Simulation summary

crystal & symmetry & system & lab value & method & remark & volume [Å³/atom] \\
\hline
VRhGe & F-43m & - & - & optB86b-vdW & - & 16.0 \\
alpha-N & Pa$\bar{3}$ & external pressure of 1.5 GPa & - & r2SCAN+D3(BJ) & - & 17.0 \\
orthorhombic TiV$_{2}$Ga$_{3}$ & Cmmm & +2.4% [010] uniaxial strain & - & MS-PBEl & - & 14.5 \\
cubic VGe & P2$_{1}$3 & - & - & PBEsol & - & 14.0 \\
monoclinic Nb$_{6}$Pt$_{3}$CuNi$_{2}$ & C2/m & - & - & HISS & - & 15.1 \\
MgPtPd2 & P4/mmm & +2% biaxial strain in the (001) plane & - & HSE12s & - & 15.3 \\
monoclinic K$_{2}$H$_{2}$Se & C2/c & - & - & HSE06 & - & 23.2 \\
trigonal Cr$_{2}$O & P$\bar{3}$m1 & - & - & HSE06 & not the ground state; doubtful & 9.3 \\
orthorhombic ScSi$_{2}$ & Cmcm & - & ScSi2 (P6/mmm): volume 14.97 Å³/atom (diffraction) & PBEsol & - & 16.2 \\
Mg2CdZnO4 & P-4m2 & - & - & PET-OMat-S+D3(BJ) (machine-learned potential) & - & 13.0 \\
trigonal Na$_{2}$PdF$_{6}$ & P$\bar{3}$m1 & external pressure of 5 GPa & - & LDA & - & 10.4 \\
rhombohedral NaAg$_{2}$InCl$_{6}$ & R3 & - & - & vdW-DF3-opt2 & - & 23.9 \\
rhombohedral RbBrF$_{6}$ & R$\bar{3}$m & - & - & WC & - & 16.7 \\
Y2Co2In & Immm & - & - & MACE-MPA-0 (machine-learned potential) & - & 20.1 \\
orthorhombic SrTiO$_{3}$ & Imma & - & SrTiO3 (Pm-3m): volume 11.85 Å³/atom (diffraction) & HSE06 & - & 11.8 \\
orthorhombic Ti$_{3}$Cu$_{2}$NiGaAl$_{2}$ & Amm2 & - & - & r2SCAN & - & 14.2 \\